Calculated properties

crystal, space group, system, theory, calculated energy band gap [eV], measured
Hf2SSe3, P-3m1, -, HSE06@PBE, 1.02, "Hf2SSe3 (alloy, P-3m1): band gap 1.35 eV (300 K, optical absorption edge)"
indium gallium selenide InGaSe2, Pmn21, -, WC, 0.56, -
Mn2FePtZn4 intermetallic, Pmmm, [100] axis strained uniaxially by -1%, PBEsol, 0.00, -
platinum palladium nickel silicide PtPd2NiSi4, Pm, +2% equibiaxial strain in (010), PBEsol, 0.00, -
lithium lead oxide Li2PbO2, C2/c, -, PBE0, 4.06, -
MnFe2Pt4Pd5 intermetallic, Pmmm, lattice fixed to that of MnFe2Pt4Ni5, PBEsol, 0.00, -
hexagonal La2O3, -, -, PBEsol, 3.78, band gap 5.34 eV (optical spectra)
GeSi2, I-4m2, +0.5% equibiaxial strain in (001), GFN1-xTB (tight binding), 0.38, -